crystal	space group	case	functional	remark	calculated band gap [eV]	measured
alpha-N4Si3	P31c, No. 159	-2.4% equibiaxial strain in (0001), other strain components zero	PBE0@PBE	-	7.16	unstrained N4Si3 (P31c): optical gap = 5.6 eV (powder, diffuse reflectance edge)
Li8O6Pb	R-3, No. 148	[0001] axis strained uniaxially by +1.6%	PBE0@PBE	-	4.63	-
ordered ZnSn0.5Ge0.5O3	R3, No. 146	-	HSE06@PBE	-	3.86	-
ordered Sn0.5Si0.5InO3	I4/m, No. 87	-	DFT (PBEsol)	-	0.00	-
CdSe2Sn	P-6m2, No. 187	at 6 GPa	DFT (LDA)	-	0.00	-
HfSn3Se8	P-3m1	-	SCAN	-	0.23	-
HfSSe3Ta	P3m1, No. 156	-	hybrid DFT (HSE06)	-	0.00	-
H2Mg2O5Si	Imm2, No. 44	-	PBE0@PBE	-	6.94	-
8H-ZnS	P63mc	-	PBE+U	-	2.36	band gap = 3.83 eV (8H)
ordered Si0.5Sn0.5	P63mc, No. 186	-	DFT (PBE)	doubtful: the gap is so narrow that the bands may be crossed or inverted	0.11	-
ordered Ba0.5Sr0.5HfO3	P4/mmm, No. 123	-	HSE06@PBE	-	5.46	-
ordered K1.5Li1.5Bi	P-6m2, No. 187	-	PBE+D3(BJ)	-	0.31	-
SnS2	I-42d	-	r2SCAN+D3(BJ)	-	2.01	SnS2 (2H, P-3m1): band gap = 2.2 eV (indirect)
InPtSn	F-43m, No. 216	[001] axis strained uniaxially by +2.4%	DFT (PBEsol)	-	0.00	-
C4Si3Ta	P3m1, No. 156	[11-20] axis strained uniaxially by -1.5%	DFT (PBE)	-	0.00	-
HfO8Ti2V	P2, No. 3	-	DFT (PBEsol)	-	0.00	-
ordered Mg0.5Zn0.5Te	R3m, No. 160	-	DFT (PBEsol)	-	1.32	-
ordered In0.25Ga0.75Se	P3m1, No. 156	-	DFT (LDA)	-	0.32	-
thortveitite-type Ge2In2O7	-	+1% axial strain along [001] at fixed cross-section	PBE+D3(BJ)	-	1.62	unstrained Ge2In2O7 (C2/m): band gap = 4.43 eV
Al8CoCuRh2	Cmmm, No. 65	-3% biaxial strain parallel to (100)	DFT (PBE)	-	0.00	-
O4ScTa	P-4m2, No. 115	at the lattice parameters of TiTaO4	DFT (r2SCAN)	-	2.99	-
zincblende CdS	-	+2% biaxial strain parallel to (001)	DFT (LDA)	-	1.03	unstrained CdS (sphalerite, F-43m): band gap = 2.42 eV (298 K)
cubic PbTiO3	Pm-3m	-	GW (G0W0 from PBE)	-	2.81	-
O2Ti	P3121, No. 152	at the lattice parameters of SnO2	DFT (PBE)	-	3.51	unstrained O2Ti (anatase, I41/amd): band gap = 3.2 eV